With HSE, we obtain for a sheet of GeSb2Te4 (remark: doubtful: the step to a band edge, which was taken from another method's bands, may not hold here) an ionization energy of 4.72 eV.

Calculations on triclinic Be₁₀ZnCdO₁₂ [P1] (+1% biaxial strain in the (010) plane) with GGA-PBE yield a volume of 8.2 Å³/atom.

With TPSS, we obtain for cubic ScN (-3.6% uniaxial strain along [110]) a density of states within about 0.2 eV of the Fermi level of 0.025 states/eV per atom.

Calculations on tetragonal YTaO₄ [P4̄m2] with GGA-PBE (remark: doubtful: it includes the strain energy of another functional's geometry) yield a formation energy of -3.05 eV/atom. When YTaO4 (M' monoclinic, P2/c) is measured, the formation enthalpy is -2067 kJ/mol (powder, 298 K, oxide melt solution calorimetry with literature oxide enthalpies).